Calculated properties

BaCaFN (Pmmn) was studied in hybrid DFT (HSE06), where its mean atomic volume equals 21.3 Å³ per atom.
BaO5RaW (Pnma) was studied in hybrid DFT (HSE06), where its computed smallest direct gap equals 4.29 eV.
Within DFT (r2SCAN), Bi3KO5 (Pc) is found to have an E_f of -1.31 eV atom⁻¹.
HgNa2O4Si (Pc) was studied in DFT (r2SCAN), where its density equals 5.02 g/cc, its energy above the convex hull of competing phases equals 42 meV/atom and its cohesive energy equals 4.31 eV atom⁻¹.
Within DFT (r2SCAN), Ca2CdHg3O6 (P63/mcm) is found to have an E_f of -1.56 eV atom⁻¹.
Sr3As2S6 (C2/c) was studied in r2SCAN, over all directions, where its average electron effective mass equals 0.77 mₑ.
Within DFT (r2SCAN), the (11-26) surface of ZrFe3 (R-3m) is found to have an electron work function of 3.96 eV.
Within hybrid DFT (HSE06), MgNPTh (P4/nmm) is found to have a computed bandgap of 1.87 eV.
Within DFT (r2SCAN), B2BrCo4La3Si2 (P4/mmm) is found to have a density of 6.53 g/cc, an energy above the convex hull of competing phases of 84 meV/atom, a cohesive energy of 5.15 eV atom⁻¹ and a DOS(EF) of 0.67 per eV per atom.
Within DFT (r2SCAN), OTi5 (C2/c) is found to have an E_f of -1.02 eV atom⁻¹.
Within DFT (r2SCAN), Au6Cd12Hg2Pd5Rh2 (Cmmm) is found to have an E_f of -0.26 eV atom⁻¹.
AgCd6Mg24O32Tl (Cm) was studied in r2SCANh, where its mean atomic volume equals 12.8 Å³ per atom.
Within DFT (r2SCAN), Ni24OsRu3Zn4 (P4/mmm) is found to have a bulk modulus K of 205 GPa.
When SiO2 (P42/mnm) is measured, the optical gap is 8.75 eV (single crystal, 290 K, optical absorption threshold). Within hybrid DFT (HSE06), α-quartz silicon(IV) oxide is found to have a computed smallest direct gap of 8.08 eV.
Measurements on Al0.5In0.5N (alloy, wurtzite, P63mc) find an optical gap of 2.56 eV (film, sputtered on sapphire, degenerate n-type 10^20-10^21 cm-3, Burstein-Moss shifted). Within hybrid DFT (HSE06), AlInN2 (P1) is found to have a computed bandgap of 2.32 eV.
MnSn (P63/mmc) was studied in DFT (r2SCAN), where its density equals 6.93 g/cc, its energy above the convex hull of competing phases equals 65 meV/atom, its cohesive energy equals 3.23 eV atom⁻¹ and its DOS(EF) equals 0.36 per eV per atom.